| compound | space group | system | functional | remark | result | experiment |
|---|---|---|---|---|---|---|
| InY2CaN | P4/mmm, tetragonal | - | r²SCAN | - | lattice constant a 4.828 Å; unit-cell parameter c 4.845 Å | - |
| GaNi9V2 | P4/mmm, tetragonal | - | GGA-PBEsol | - | lattice constant a 3.512 Å; unit-cell parameter c 10.54 Å | - |
| Sc4Co3Zn | P4/mmm | Cu substituting for Zn, 1 in 4 | r²SCAN | - | lattice constant a 3.172 Å; unit-cell parameter c 12.89 Å; average bond length at the dopant site (14 nearest neighbors) 3.016 Å; change in average atomic volume -0.579 % | - |
| Al4Zr5 | P63/mcm, hexagonal | - | r²SCAN | - | lattice constant a 8.436 Å; unit-cell parameter c 5.793 Å | a = 8.431, c = 5.775 Å (hexagonal Ti5Ga4-type, 300 K, powder XRD) |
| Cu2UAs2 | P-3m1, trigonal | - | GGA-PBEsol | - | lattice constant a 4.002 Å; unit-cell parameter c 6.471 Å; ρ_calc 9.530 g cm⁻³; mean nearest-neighbor separation 2.496 Å; shortest nearest-neighbor distance 2.408 Å | - |
| Y6BiP2Te3 | P-1 | Gd substituting for Y (next to 1 Bi, 2 P and 3 Te), 1 in 18 | GGA-PBEsol | - | lattice constant a 4.157 Å; length of lattice vector b 8.522 Å; unit-cell parameter c 9.466 Å; average bond length at the dopant site (6 nearest neighbors) 3.024 Å; change in average atomic volume 0.161 % | - |
| GdO2 | C2/m | - | GGA-PBEsol | - | lattice constant a 6.545 Å; length of lattice vector b 3.877 Å; unit-cell parameter c 6.277 Å; ρ_calc 7.964 g cm⁻³; mean nearest-neighbor separation 2.002 Å; lattice parameter β (conventional cell) 97.70 deg | - |
| ScFe6Ge6 | P6/mmm | - | r²SCAN | not the ground state | lattice constant a 5.057 Å; unit-cell parameter c 8.138 Å; ρ_calc 7.516 g cm⁻³; mean nearest-neighbor separation 2.531 Å; shortest nearest-neighbor distance 2.497 Å | a = 5.043, c = 8.043 Å (2 K, powder neutron diffraction) |
| CuIn2 | Fm-3m | - | r²SCAN | - | lattice constant a 6.295 Å; ρ_calc 7.805 g cm⁻³; mean nearest-neighbor separation 2.726 Å; average distance between Cu and its 8 nearest neighbours 2.726 Å | - |
| Nb2Ge | I4/mcm, tetragonal | point defect Ti(Nb), 1 in 16 | r²SCAN | - | lattice constant a 6.191 Å; unit-cell parameter c 5.312 Å; average bond length at the dopant site (15 nearest neighbors) 3.069 Å; change in average atomic volume -0.366 % | - |
| Ti2TaIr | - | (110) film, about 9 Å thick | GGA-PBEsol | - | lattice constant a 4.361 Å; length of lattice vector b 6.565 Å; mean nearest-neighbor separation 2.623 Å; vertical distance between the top and bottom atoms 6.678 Å | - |
| Sn2Si7C | R3m, rhombohedral | - | r²SCAN | - | lattice constant a 3.865 Å; unit-cell parameter c 47.79 Å; ρ_calc 3.594 g cm⁻³; mean nearest-neighbor separation 2.273 Å; shortest nearest-neighbor distance 1.900 Å | - |
| HoPt2 | Fd-3m | - | GGA-PBEsol | - | lattice constant a 7.588 Å | a = 7.586 Å (diffraction) |
| SnAuYCa | F-43m, cubic | - | r²SCAN | - | lattice constant a 7.404 Å; ρ_calc 7.277 g cm⁻³; mean nearest-neighbor separation 3.206 Å; shortest nearest-neighbor distance 3.206 Å | - |
| FrICl2 | R-3m | Br substituting for I, 1 in 8 | r²SCAN | - | lattice constant a 6.440 Å; unit-cell parameter c 12.46 Å; average bond length at the dopant site (2 nearest neighbors) 2.418 Å; change in average atomic volume -0.794 % | - |
| HgRbSbSe3 | P21/c, monoclinic | point defect Al(Hg), 1 in 4 | r²SCAN | doubtful: the k-mesh, or the interpolation on it, may be too coarse | lattice constant a 7.879 Å; length of lattice vector b 11.63 Å; unit-cell parameter c 8.818 Å | - |